Computed values

Within PBE, CoNiSi2 [P21, no. 4] is found to have a lattice parameter along the a axis of 4.460 angstrom, a cell parameter along the b axis of 4.467 angstrom, a c of 4.469 angstrom, a D_calc of 6.483 g/cm³, a mean nearest-neighbour distance of 2.339 angstrom and a β angle of the conventional unit cell of 90.29 °.

Within PBE, P substituting for Se (next to 1 Cd and 3 Zn) in CdZn5S4Se2 [P3m1] (1 in 6) is found to have a lattice parameter along the a axis of 3.944 angstrom, a c of 19.62 angstrom, an average nearest-neighbor distance at the 4-coordinate dopant site of 2.374 angstrom and a change in cell volume per atom of -0.984 %.

CuAu-type NaBi was studied in PBEsol, where its lattice parameter along the a axis equals 3.384 angstrom and its c equals 4.847 angstrom. Measurements on it find a = 3.46, c = 4.8 Å (L1_0).

Within PBE, In4Al2As3Sb3 [P1, no. 1] is found to have a lattice parameter along the a axis of 4.422 angstrom, a cell parameter along the b axis of 7.637 angstrom and a c of 11.69 angstrom.

TlSe-type thallium indium ditelluride [I4/mcm, no. 140] was studied in LDA, where its lattice parameter along the a axis equals 8.260 angstrom, its c equals 7.021 angstrom, its D_calc equals 7.966 g/cm³, its mean nearest-neighbour distance equals 2.969 angstrom and its smallest interatomic separation equals 2.796 angstrom. When TlInTe2 (I4/mcm) is measured, a = 8.48, c = 7.189 Å (tetragonal TlSe-type (B37), powder, X-ray diffraction).

Within PBEsol, IrGa3 [P42/mnm, no. 136] is found to have a lattice parameter along the a axis of 6.509 angstrom, a c of 6.608 angstrom, a D_calc of 9.522 g/cm³, a mean nearest-neighbour distance of 2.451 angstrom and an average distance from Ir to its 8 nearest neighbors of 2.516 angstrom. Measurements on it find a = 6.462, c = 6.569 Å (powder XRD).

Within r2SCAN, a vanadium atom occupying a Ti lattice site (site 1 of 2) in HfZrTi2O8 [Cmm2, no. 35] (x_V = 25%) is found to have a lattice parameter along the a axis of 6.641 angstrom, a cell parameter along the b axis of 6.669 angstrom, a c of 6.203 angstrom, an average nearest-neighbor distance at the 6-coordinate dopant site of 1.957 angstrom and a change in cell volume per atom of -0.776 %.

Mn_Al (site 1 of 2) in InGa3Al2N6 [Cm, no. 8] (x_Mn = 16.7%) was studied in r2SCAN, where its lattice parameter along the a axis equals 11.91 angstrom, its cell parameter along the b axis equals 3.230 angstrom, its c equals 7.599 angstrom, its average nearest-neighbor distance at the 4-coordinate dopant site equals 1.998 angstrom and its change in cell volume per atom equals 0.716 %.

In5P3As2 [I-4m2] was studied in PBEsol, where its lattice parameter along the a axis equals 4.217 angstrom and its c equals 29.74 angstrom.

Within r2SCAN, CuPt-ordered In2PAs is found to have a lattice parameter along the a axis of 4.245 angstrom and a c of 20.81 angstrom.

Within PBE, Se_N (next to 4 Ti and 2 Zr) in ZrTiN [Cmmm, no. 65] (substitution level 1/8) is found to have a lattice parameter along the a axis of 7.124 angstrom, a cell parameter along the b axis of 7.838 angstrom, a c of 3.247 angstrom, an average nearest-neighbor distance at the 6-coordinate dopant site of 2.443 angstrom and a change in cell volume per atom of 5.726 %.

In substituting for Ga in GaAl3O6 [R3] (1 in 4) was studied in PBEsol, where its lattice parameter along the a axis equals 4.868 angstrom, its c equals 13.18 angstrom, its average nearest-neighbor distance at the 6-coordinate dopant site equals 2.133 angstrom and its change in cell volume per atom equals 1.920 %.

Within PBEsol, Al_Si (next to 2 Co and 2 Ni) in CoNi2Si6 [Immm, no. 71] (substitution level 1/24) is found to have a lattice parameter along the a axis of 3.785 angstrom, a cell parameter along the b axis of 5.349 angstrom, a c of 11.36 angstrom, an average nearest-neighbor distance at the 4-coordinate dopant site of 2.383 angstrom and a change in cell volume per atom of 0.433 %.

Within r2SCAN, Se_S (next to 1 Cd and 3 Zn) in CdZnS2 [P3m1, no. 156] (substitution level 1/18) is found to have a lattice parameter along the a axis of 3.978 angstrom, a c of 6.591 angstrom, an average nearest-neighbor distance at the 4-coordinate dopant site of 2.522 angstrom and a change in cell volume per atom of 0.840 %.

Within r2SCAN, Bi substituting for Pb (site 1 of 2) in Pb4SnTe5 [C2/m] (1 in 12) is found to have a lattice parameter along the a axis of 7.939 angstrom, a cell parameter along the b axis of 4.558 angstrom, a c of 19.12 angstrom, an average nearest-neighbor distance at the 6-coordinate dopant site of 3.207 angstrom and a change in cell volume per atom of -0.275 %.

Within PBE+D3(BJ), TiSnS3Te [P3m1, no. 156] (ε_biaxial = -0.5%, strain plane (0001) in the ordered-cell basis) is found to have a lattice parameter along the a axis of 3.588 angstrom and a c of 11.96 angstrom.

Zn2Ti3O8 [R-3m, no. 166] was studied in PBEsol, where its lattice parameter along the a axis equals 5.951 angstrom and its c equals 14.11 angstrom.

Within PBEsol, Ge2Si5 [P1, no. 1] is found to have a lattice parameter along the a axis of 3.897 angstrom, a cell parameter along the b axis of 6.740 angstrom and a c of 11.68 angstrom.

Mg2CdZnS4 [Pm, no. 6] was studied in PBEsol, where its lattice parameter along the a axis equals 6.874 angstrom, its cell parameter along the b axis equals 3.968 angstrom, its c equals 6.914 angstrom, its D_calc equals 3.317 g/cm³, its mean nearest-neighbour distance equals 2.392 angstrom and its average distance from Cd to its 4 nearest neighbors equals 2.509 angstrom.

Ag_Cu in marcasite-type copper diselenide (substitution level 1/8) was studied in PBEsol, where its lattice parameter along the a axis equals 4.993 angstrom, its cell parameter along the b axis equals 6.158 angstrom, its c equals 3.764 angstrom, its average nearest-neighbor distance at the 6-coordinate dopant site equals 2.676 angstrom and its change in cell volume per atom equals 2.249 %.

Na2HgSn [F-43m] was studied in PBEsol, where its lattice parameter along the a axis equals 7.199 angstrom, its D_calc equals 6.503 g/cm³, its mean nearest-neighbour distance equals 3.117 angstrom and its smallest interatomic separation equals 3.117 angstrom.

Within PBEsol, N_O (3-fold site) in SrCu2O3 [Cmmm, no. 65] (x_N = 5.56%) is found to have a lattice parameter along the a axis of 3.902 angstrom, a cell parameter along the b axis of 11.47 angstrom, a c of 3.513 angstrom, an average nearest-neighbor distance at the 3-coordinate dopant site of 1.880 angstrom and a change in cell volume per atom of 0.123 %.

Within PBE, PbGeCSi [R3m, no. 160] is found to have a lattice parameter along the a axis of 3.870 angstrom, a c of 18.96 angstrom, a D_calc of 6.481 g/cm³, a mean nearest-neighbour distance of 2.134 angstrom and a smallest interatomic separation of 1.881 angstrom.

WC-type tantalum monocarbide was studied in PBEsol, where its lattice parameter along the a axis equals 3.025 angstrom, its c equals 2.862 angstrom, its D_calc equals 14.13 g/cm³, its mean nearest-neighbour distance equals 2.258 angstrom and its smallest interatomic separation equals 2.258 angstrom. In experiments on TaC (rock salt, Fm-3m), the density is 14800 kg/m³.

Ti2SiGeO8 [Immm, no. 71] was studied in PBEsol, where its lattice parameter along the a axis equals 5.680 angstrom, its cell parameter along the b axis equals 6.322 angstrom and its c equals 6.348 angstrom.

Within r2SCAN, Ge_Sb (site 2 of 2) in In3PSb2 [P3m1, no. 156] (x_Ge = 25%) is found to have a lattice parameter along the a axis of 4.399 angstrom, a c of 11.05 angstrom, an average nearest-neighbor distance at the 4-coordinate dopant site of 2.673 angstrom and a change in cell volume per atom of -3.362 %.

Within PBEsol, ScVSi4 [F222] is found to have a lattice parameter along the a axis of 4.795 angstrom, a cell parameter along the b axis of 8.231 angstrom, a c of 8.563 angstrom, a D_calc of 4.093 g/cm³, a mean nearest-neighbour distance of 2.537 angstrom and a smallest interatomic separation of 2.526 angstrom.

Within PBEsol, Mn_Fe (site 3 of 3) in InFe3O6 [R3, no. 146] (substitution level 1/12) is found to have a lattice parameter along the a axis of 5.110 angstrom, a c of 13.82 angstrom, an average nearest-neighbor distance at the 6-coordinate dopant site of 1.921 angstrom and a change in cell volume per atom of -0.244 %.

O_C in TiMo3C2N2 [P-3m1, no. 164] (x_O = 12.5%) was studied in r2SCAN, where its lattice parameter along the a axis equals 2.893 angstrom, its c equals 11.26 angstrom, its average nearest-neighbor distance at the 6-coordinate dopant site equals 2.198 angstrom and its change in cell volume per atom equals -0.181 %.

Within PBEsol, Sn_Ga (site 1 of 3) in In2Ga3AsN4 [P1, no. 1] (substitution level 1/9) is found to have a lattice parameter along the a axis of 4.992 angstrom, a cell parameter along the b axis of 5.983 angstrom, a c of 6.059 angstrom, an average nearest-neighbor distance at the 3-coordinate dopant site of 2.133 angstrom and a change in cell volume per atom of 2.566 %.

Within PBE, CdSnS3 [R-3, no. 148] is found to have a lattice parameter along the a axis of 6.628 angstrom and a c of 18.04 angstrom.

Within PBE+D3(BJ), S_Br in P-gold monobromide (+1.2% biaxial strain in the (001) plane, 1/16 doping) is found to have a lattice parameter along the a axis of 4.256 angstrom, a c of 12.01 angstrom, an average nearest-neighbor distance at the 2-coordinate dopant site of 2.270 angstrom and a change in cell volume per atom of -1.145 %.